Computed values

SiC<sub>7</sub> [No. 215], +1.6% biaxial strain in the (001) plane by HSE06 → computed min. direct gap 3.605 eV
ZrHf<sub>3</sub>S<sub>5</sub>Se<sub>3</sub> [No. 6], +3% uniaxial strain along [100] by PBE+D3(BJ) → unit-cell edge length a 6.505 angstrom, b-axis lattice constant 3.634 angstrom, unit-cell edge length c 11.70 angstrom, crystallographic density D<sub>x</sub> 6.149 g/cm^3, average nearest-neighbor distance 2.574 angstrom, shortest Zr nearest-neighbour distance 2.552 angstrom
GaCuSe<sub>2</sub> [No. 123] by r2SCAN → density of states within about 0.2 eV of the Fermi energy 0.386 states/eV per atom, mean magnitude of the group velocity on the Fermi surface 7.568 10⁵ m/s
SiO2 [P213] by PBEsol → volume per atom 15 Å3/atom [lab value: volume = 15.29 Å³/atom (diffraction)]
BiSbS<sub>3</sub>, 2D form by PBEsol (remark: doubtful) → CBM depth below vacuum 5.3 eV
GeSi<sub>5</sub>N<sub>8</sub> [No. 6], +1.6% biaxial strain in the (010) plane by LDA → unit-cell edge length a 7.762 angstrom, b-axis lattice constant 2.906 angstrom, unit-cell edge length c 7.785 angstrom, crystallographic density D<sub>x</sub> 3.542 g/cm^3, average nearest-neighbor distance 1.748 angstrom, shortest Ge nearest-neighbour distance 1.801 angstrom
Ge<sub>4</sub>SSe<sub>3</sub> [No. 8] by HSE06@PBE (remark: doubtful: the k-points may have missed a band edge, or a crossing of bands) → computed energy gap 1.4 eV [lab value: GeS0.25Se0.75 (alloy, Pnma): band gap = 1.27 eV (nanostructure, diffuse reflectance)]
Nb<sub>3</sub>SrC<sub>6</sub> [No. 160] by MACE-MPA-0 (machine-learned potential) (remark: without LO-TO splitting) → highest optical phonon frequency at Γ 1115 1/cm
Pd<sub>6</sub>PtFe<sub>7</sub> [No. 123] by PBE → magnetic moment per atom 1.6 μB per atom
Al<sub>2</sub>Ru<sub>4</sub>NbTi [No. 166], +1% biaxial strain in the (0001) plane, other dimensions held by PBE → density of states within about 0.2 eV of the Fermi energy 0.575 states/eV per atom, elastic strain energy 4.480 meV/atom, mean in-plane normal stress in the tension-positive convention 4.781 GPa
beta-SiC by GFN1-xTB (tight binding) → E − E(P3m1) -16.78 meV/atom
TiGe<sub>2</sub>O<sub>6</sub> [No. 21] by PBE → lowest optical phonon frequency at Γ (imaginary shown as negative) -75.33 1/cm, average high-frequency dielectric constant 2.973
Ga<sub>2</sub>InScO<sub>6</sub> [No. 146], +1% uniaxial strain along [1-100] by SevenNet-0 (machine-learned potential) → elastic strain energy 0.652 meV/atom, σ<sub>uniaxial</sub> (tensile > 0) 1.843 GPa
Nb<sub>2</sub>Zr<sub>4</sub>C<sub>3</sub>N<sub>3</sub> [No. 164], +1.2% uniaxial strain along [11-20] by PBEsol → volume per atom 12 Å3/atom
CdMgGeSiO<sub>6</sub> [No. 146], +3% biaxial strain in the (0001) plane, other dimensions held by PBE0@PBE → computed min. direct gap 5.180 eV
TaMo3S6Te2 [P-6m2] by LDA (remark: doubtful: it includes the strain energy of another functional's geometry) → formation energy per atom -0.9 eV/atom
InScO<sub>3</sub> [No. 221] by r2SCAN → volume per atom 13 Å3/atom
cubic TiO<sub>2</sub> [No. 225] by PBEsol → shear modulus (VRH average) 86.69 GPa, Young's modulus (Voigt–Reuss–Hill average) 234.8 GPa, c<sub>11</sub> 627.1 GPa, c<sub>12</sub> 88.92 GPa, c<sub>44</sub> 30.59 GPa [lab value: TiO2 (phase not stated): Young's modulus = 287 GPa (single crystal); TiO2 (tetragonal): shear modulus = 113 GPa (polycrystal, 293 K)]
MoW<sub>3</sub>Se<sub>8</sub> [No. 187] by LDA → volume per atom 19 Å3/atom
ZnSiN<sub>2</sub> [No. 160] by optB88-vdW → computed energy gap 0.6 eV
MgAu4S6 [R-3m] by PET-MAD-S 1.6 (machine-learned potential) → formation energy per atom -0.3 eV/atom
CuMg<sub>2</sub>PAs [No. 156] by PET-OMAD-S (machine-learned potential) → c<sub>44</sub> 22.85 GPa
Ir<sub>3</sub>Mn<sub>3</sub>La<sub>2</sub>Ge<sub>4</sub> [No. 10], +1.5% biaxial strain in the (001) plane, other dimensions held by r2SCAN → density of states within about 0.4 eV of the Fermi energy 0.546 states/eV per atom, degree of spin polarisation around E<sub>F</sub> -9.40 %, maximum site-projected spin moment 3.368 μB
MgCdSTe [P3m1], +3% biaxial strain in the (0001) plane by HSE06 → computed energy gap 1.6 eV
IrAgCuAl9 [P4mm], +2.25% biaxial strain in the (001) plane by PBEsol → volume per atom 16 Å3/atom
InAg [No. 166] by PBE (remark: doubtful) → mean magnitude of the group velocity on the Fermi surface 12.11 10⁵ m/s
Nb by SevenNet-0 (machine-learned potential) → volume per atom 18 Å3/atom [lab value: volume = 18.07 Å³/atom (diffraction)]
rhombohedral BiFeO3 [R3c], at 3 GPa by HSE06 → computed energy gap 3.2 eV
chalcopyrite SnCdAs<sub>2</sub> by PET-OMat-S (machine-learned potential) (remark: without LO-TO splitting) → highest optical phonon frequency at Γ 211 1/cm
ZrHfGeSiO<sub>8</sub> [No. 82], +1.6% biaxial strain in the (001) plane by PBE → m<sub>e</sub>* 1.67 mₑ
ZrN [P63/mmc], +2.25% biaxial strain in the (10-10) plane, other dimensions held by PET-OMat-S (machine-learned potential) → lowest optical phonon frequency at Γ (imaginary shown as negative) 144.5 1/cm
In<sub>3</sub>PAs<sub>2</sub> [No. 119] by LDA (VWN) → computed energy gap 0.0 eV [lab value: In3PAs2 (alloy, F-43m): band gap = 0.7 eV (0 K, transmission edge and photoluminescence)]